When ordered LiMg<sub>0.75</sub>Zn<sub>0.25</sub>As (P-43m, no. 215) is calculated with HSE06@PBE, the computed band gap is 1.89 eV.
We ran DFT-PBE on ordered IrGe<sub>0.5</sub>Si<sub>0.5</sub> (Fm-3m, no. 225) (remark: doubtful) and found that its net moment is 0.00 μB per atom.
We ran DFT-PBEsol on GaAl<sub>2</sub>PAs<sub>2</sub> (Cm, no. 8) and found that its hole mass (harmonic mean over directions) is 0.224 m_e, its shear modulus (Hill average) is 42.85 GPa, its Young's modulus (Hill average) is 108.2 GPa, its Poisson's ratio (Hill average) is 0.263 and its Vickers hardness (empirical estimate) is 6.470 GPa.
We ran PBE0@PBE on InAl2As2Sb (I-4m2) (on the lattice of GaAl2As2Sb) and found that its computed smallest direct gap is 2.294 eV.
When ZrS (P4/nmm, no. 129) is calculated with rVV10, the energy of formation is -1.54 eV per atom.
When CaMg<sub>2</sub>Sb<sub>2</sub> (P-3m1, no. 164) (under 1 GPa pressure) is calculated with GLLB-SC, the mean electron mass is 0.32 electron masses.
When VCoSi (F-43m, no. 216) is calculated with DFT-PBEsol (remark: without LO-TO splitting), the top optical phonon is 373 cm⁻¹.
When TiSiC2 (P-4m2) (-1% biaxial strain in the (110) plane) is calculated with BLYP, the mean electron mass is 0.53 electron masses.
When TiTaCu2 (P4/mmm) is calculated with PET-OMat-S (machine-learned potential), the shear modulus (Hill average) is 39.90 GPa, the Young's modulus (Hill average) is 110.3 GPa, the elastic constant C11 is 181.2 GPa, the elastic constant C12 is 144.5 GPa, the elastic constant C13 is 147.5 GPa and the elastic constant C33 is 168.4 GPa.
When OsO<sub>2</sub> (P4<sub>2</sub>/mnm, no. 136) (under 5 GPa pressure) is calculated with DFT-PBEsol, the resistivity times mean free path, ρλ (along c) is 15.90 10⁻¹⁶ Ω m².
We ran DFT (r2SCAN) on Mo<sub>3</sub>Cu (Pm-3m, no. 221) and found that its resistivity at 300 K is 10.5 μΩ cm.
When ordered Ga<sub>0.5</sub>Al<sub>0.5</sub>N (P3m1, no. 156) (+2% biaxial strain parallel to (11-20)) is calculated with PBE+D3, the volume is 11.4 Å³ per atom.
We ran PBE+D3 on K2S (Fm-3m) (at 4 GPa) and found that its volume is 29.1 Å³ per atom. Experimentally, K2S (Fm-3m) at ambient pressure has a volume of 33.65 Å³/atom (diffraction).
We ran rev-vdW-DF2 on ordered Cd<sub>0.5</sub>Zn<sub>0.5</sub>S (P-4m2, no. 115) and found that its computed band gap is 1.22 eV.
We ran MACE-MPA-0 (machine-learned potential) on Ta<sub>2</sub>WN<sub>3</sub> (P-62m, no. 189) and found that its bulk modulus is 352 GPa.
When 2H-SnS2 (P-3m1) (+0.5% biaxial strain in the (0001) plane) is calculated with PET-OMat-S+D3(BJ) (machine-learned potential), the volume is 22.7 Å³ per atom.
When ordered GaP<sub>0.5</sub>Sb<sub>0.5</sub> (P3m1, no. 156) is calculated with PET-OMAD-S (machine-learned potential), the shear modulus (Hill average) is 31.08 GPa, the Young's modulus (Hill average) is 79.66 GPa, the elastic constant C11 is 103.6 GPa, the elastic constant C12 is 44.14 GPa, the elastic constant C13 is 29.40 GPa and the elastic constant C33 is 134.7 GPa.
When TiPdSi (P4/nmm, no. 129) is calculated with DFT-PBEsol, the lattice constant a is 3.369 Å, the lattice constant c is 8.030 Å, the density is 6.644 g/cm³ and the mean distance to the nearest neighbour is 2.569 Å.
When CsCl-type CoAl is calculated with PET-OMAD-S (machine-learned potential), the Poisson's ratio (Hill average) is 0.238, the longitudinal speed of sound in a polycrystal is 7.237 km/s, the transverse speed of sound in a polycrystal is 4.244 km/s and the elastic Debye temperature is 625.3 K. When it is measured, the Debye temperature is 630 K (calorimetric, adiabatic low-temperature calorimetry).
We ran PET-MAD-S 1.6 (machine-learned potential) on nickeline (NiAs) (P63/mmc) (at 10 GPa) (remark: without LO-TO splitting) and found that its top optical phonon is 338 cm⁻¹.
When MgAl<sub>2</sub>O<sub>4</sub> spinel (Fd-3m, no. 227) (under 1.5 GPa pressure) is calculated with DFT-PBEsol (remark: without LO-TO splitting), the top optical phonon is 753 cm⁻¹. As measured, MgAl2O4 (cubic spinel, Fd-3m) at ambient pressure has a highest zone-centre phonon of 782 cm⁻¹ (single crystal, Raman spectroscopy).
We ran DFT-PBEsol on delta′-NbN ((0001) biaxial strain, ε<sub>∥</sub> = +2%, ε<sub>⊥</sub> = 0) (remark: without LO-TO splitting) and found that its top optical phonon is 628 cm⁻¹.
We ran PW91 on L12 Pt3Sn (Pm-3m) and found that its computed band gap is 0.00 eV.
When RbYS<sub>2</sub> (R-3m, no. 166) is calculated with DFT-PBE, the computed smallest direct gap is 2.930 eV.
We ran DFT (LDA) on BeZnSeTe (P3m1, no. 156) (-1.5% biaxial strain parallel to (0001)) and found that its computed smallest direct gap is 1.397 eV.
We ran GW (G0W0 from PBE) on LiZnP (F-43m, no. 216) and found that its computed smallest direct gap is 2.395 eV.
When hcp Zn (P6<sub>3</sub>/mmc, no. 194) (-1.2% biaxial strain parallel to (0001)) is calculated with PBEsol+D3(BJ), the mean Fermi velocity is 14.22 10⁵ m/s, the Drude plasma energy (mean over directions) is 9.411 eV, the Drude plasma energy (in the basal plane) is 8.330 eV, the Drude plasma energy (along c) is 11.27 eV, the resistivity times mean free path, ρλ (mean over directions) is 8.937 10⁻¹⁶ Ω m² and the resistivity times mean free path, ρλ (in the basal plane) is 10.91 10⁻¹⁶ Ω m². In experiments on unstrained Zn (P63/mmc), the plasma energy is 10 eV and the plasma energy is 10.01 eV.
We ran MS2 on ScYN<sub>2</sub> (R3m, no. 160) and found that its computed smallest direct gap is 2.460 eV.
When fcc Pt (+3% [110] uniaxial strain) is calculated with DFT (r2SCAN), the volume is 15.4 Å³ per atom. As measured, unstrained Pt (Fm-3m) has a volume of 15.09 Å³/atom (diffraction).
We ran DFT-PBEsol on MnP-type IrSi (Pnma) and found that its density of states within about 0.2 eV of the Fermi level is 0.365 states/eV per atom.
We ran hybrid DFT (HSE06) on wurtzite AlN (P6<sub>3</sub>mc, no. 186) (-2% biaxial strain parallel to (0001)) and found that its computed band gap is 5.86 eV. Measurements on unstrained AlN (wurtzite, P63mc) find a band gap of 5.9 eV (300 K).
We ran DFT-PBEsol on Pb<sub>2</sub>CdTe<sub>3</sub> (P-3m1, no. 164) and found that its elastic constant C44 is 24.90 GPa, its Poisson's ratio (Hill average) is 0.323, its longitudinal speed of sound in a polycrystal is 3.027 km/s, its transverse speed of sound in a polycrystal is 1.548 km/s and its elastic Debye temperature is 164.0 K.